We ran PBE on Na2O (Pn-3m) and found that its volume is 22 Å³/atom. When Na2O (Fm-3m) is measured, the volume is 14.25 Å³/atom (diffraction). We ran SevenNet-l3i5 (machine-learned potential) on Zn5S2Se2Te (Imm2) (remark: without LO-TO splitting) and found that its top optical phonon is 285 cm-1. We ran PBE on Nb7Ni6 μ phase (biaxial ε_∥ = +3%, (0001) plane) and found that its density of states within about 0.4 eV of the Fermi level is 1.151 states/eV per atom, its energy relative to the unstrained cell is 26.86 meV/atom and its mean in-plane stress, positive in tension is 9.397 GPa. We ran PBE on BiNb2SbS4 (P-3m1) (biaxial ε_∥ = -1%, (0001) plane) and found that its volume is 21 Å³/atom. When hcp yttrium (P6_3/mmc) is calculated with r2SCAN, the density of states within about 0.2 eV of the Fermi level is 1.869 states/eV per atom and the mean Fermi velocity is 2.793 10⁵ m/s. We ran PBE on CdCuS2 (R3m) and found that its density is 4.624 g/cm³, its mean distance to the nearest neighbour is 2.357 Å, its lattice constant a is 3.903 Å, its lattice constant c is 19.61 Å and its mean distance from the Cu site to its 4 nearest neighbours is 2.323 Å. When cadmium dichloride (CdCl2) (I-42d) is calculated with r2SCAN, the calculated band gap is 3.9 eV. When CdCl2 (phase not stated) is measured, the band gap is 6.7 eV (35 K, approximate, onset of interband transition above exciton peak, reflectance). We ran PBEsol on lithium metaniobate (LiNbO3) (C2/m) and found that its calculated band gap is 3.6 eV. Measurements on LiNbO3 (R3c) find an optical gap of 3.85 eV (single crystal, congruent composition, absorption edge at 322 nm). We ran PBEsol on Co2Ni3Si10 (R-3m) and found that its volume is 13 Å³/atom. We ran PBEsol on Si2GeO6 (C222) (biaxial ε_∥ = -2%, (010) plane) (remark: doubtful) and found that its hole mass (harmonic mean over directions) is 2.945 m_e. We ran PBE on Lu2CrMn3 (Cmcm) and found that its energy of formation is 0.0 eV/atom. We ran rev-vdW-DF2 on SnBi2Te4 (I-4m2) (uniaxially strained by +1% along [001], zero transverse strain) and found that its energy relative to the unstrained cell is 0.970 meV/atom and its uniaxial stress, positive in tension is 0.808 GPa. We ran r2SCAN on Rh3Si2Se2 (R-3m) and found that its volume is 16 Å³/atom. When Hf2Cd (I4/mmm) is calculated with PBE (remark: without LO-TO splitting), the top optical phonon is 143 cm-1. We ran SevenNet-0 (machine-learned potential) on SnTi3S8 (P-4) and found that its energy of formation is -0.9 eV/atom. We ran MACE-MPA-0 (machine-learned potential) on Hf2ZrNbO8 (Cmmm) and found that its energy of formation is -3.4 eV/atom.